{"compound": "Ti₂NiAl₈", "space_group": "P4/mmm", "system": "at the lattice parameters of Zr₂NiAl₈", "method": "HSEsol", "theoretical band gap [eV]": 0.00}
{"compound": "MnNi₃S₄", "space_group": "P-43m", "system": "-2.25% equibiaxial strain in (110)", "method": "LAK", "near-Fermi-level density of states (DOS, window half-width ≈ 0.2 eV) [states/eV per atom]": 0.574}
{"compound": "SnHgS2", "space_group": "R3m", "method": "PET-OMAD-S (machine-learned potential)", "remark": "without LO-TO splitting", "highest-frequency Γ mode without LO–TO splitting [cm-1]": 295}
{"compound": "Hf₂SnS₅Se", "space_group": "P3m1", "method": "HLE16", "average electron effective mass [m0]": 0.71}
{"compound": "RhCoAl₂", "space_group": "Fm-3m", "method": "r²SCAN+rVV10", "near-Fermi-level density of states (DOS, window half-width ≈ 0.2 eV) [states/eV per atom]": 0.332, "Fermi-surface average of v_F [10⁵ m/s]": 4.061}
{"compound": "SrIrCuZn", "space_group": "R3m", "method": "DFT-HSE06", "near-Fermi-level density of states (DOS, window half-width ≈ 0.2 eV) [states/eV per atom]": 0.347, "Fermi-surface average of v_F [10⁵ m/s]": 6.097, "modulus of rigidity (Hill average) [GPa]": 28.22, "Hill Young's modulus E_H [GPa]": 74.18, "elastic stiffness coefficient c11 [GPa]": 154.3, "elastic stiffness coefficient c12 [GPa]": 71.95}
{"compound": "RbAuH₂I₄", "space_group": "I222", "method": "DFT-PBEsol", "cell volume per atom [Å³ per atom]": 32.7}
{"compound": "infinite-layer CaCuO₂", "system": "[100] axis strained by +2%, remaining dimensions unchanged", "method": "DFT-r2SCAN", "remark": "without LO-TO splitting", "highest-frequency Γ mode without LO–TO splitting [cm-1]": 593, "experiment": "CaCuO2 (infinite-layer, P4/mmm): highest zone-centre phonon = 573 cm⁻¹ (film, 300 K, infrared reflectivity)"}
{"compound": "GaAl₄N₅", "space_group": "R3m", "method": "DFT-HSE06", "theoretical lowest direct band-gap energy E_dir [eV]": 4.529}
{"compound": "HgSc₄Sb₄S", "space_group": "R3m", "method": "DFT-HSE06", "average electron effective mass [m0]": 0.42}
{"compound": "cristobalite-type BPO₄", "system": "under 4 GPa", "method": "MS2", "cell volume per atom [Å³ per atom]": 9.9, "experiment": "BPO4 (I-4) at ambient pressure: volume = 10.38 Å³/atom (diffraction)"}
{"compound": "GeBi₄Te₇", "space_group": "P-3m1", "system": "[11-20] axis strained by -2.4%, remaining dimensions unchanged", "method": "r²SCAN+rVV10", "remark": "without LO-TO splitting", "highest-frequency Γ mode without LO–TO splitting [cm-1]": 157}
{"compound": "Pd₃PtS₈", "space_group": "P-3m1", "method": "HSE06+D3(BJ)", "near-Fermi-level density of states (DOS, window half-width ≈ 0.4 eV) [states/eV per atom]": 0.164}
{"compound": "Sc2GaC", "space_group": "P63/mmc", "method": "DFT-HSE06", "ΔE_f [eV per atom]": -0.67}
{"compound": "AgNO3", "space_group": "R-3c", "system": "+3% shear strain between [0001] and [11-20]", "method": "DFT-PBEsol", "theoretical band gap [eV]": 1.56}
{"compound": "Cs₂K₂OI₂", "space_group": "I4/mmm", "method": "MACE-MPA-0 (machine-learned potential)", "ΔE_f [eV per atom]": -1.47}
{"compound": "Au₄SnSiBi₄", "space_group": "Pm", "method": "optB88-vdW", "theoretical band gap [eV]": 0.00}
{"compound": "Ag2HfP2", "space_group": "P-3m1", "method": "DFT (LDA)", "ΔE_f [eV per atom]": -0.42}
{"compound": "TaVCo₂Sb₂", "space_group": "P-4m2", "method": "DFT-HSE06", "largest local spin magnetic moment μ_spin [μB]": 2.403}
{"compound": "Ti₂Ru", "space_group": "I4/mmm", "method": "SCAN", "cell volume per atom [Å³ per atom]": 15.0}
{"compound": "Mg₂AsI", "space_group": "R3m", "method": "DFT-HSE06", "remark": "doubtful: it includes the strain energy of another functional's geometry", "ΔE_f [eV per atom]": -0.81}
{"compound": "VMoSSe₃", "space_group": "P3m1", "system": "at the lattice parameters of TaMoSSe₃", "method": "r²SCAN+rVV10", "theoretical band gap [eV]": 0.00}
{"compound": "ZrZnGa", "space_group": "C2/m", "method": "DFT-PBEsol", "cell volume per atom [Å³ per atom]": 16.7}
{"compound": "Mg2Pd3Sb", "space_group": "P-3m1", "system": "-2.4% biaxial strain in the (0001) plane", "method": "PET-MAD-S 1.6 (machine-learned potential)", "E_strain [meV/atom]": 11.55, "half-trace of the in-plane stress tensor (compression negative) [GPa]": -4.734}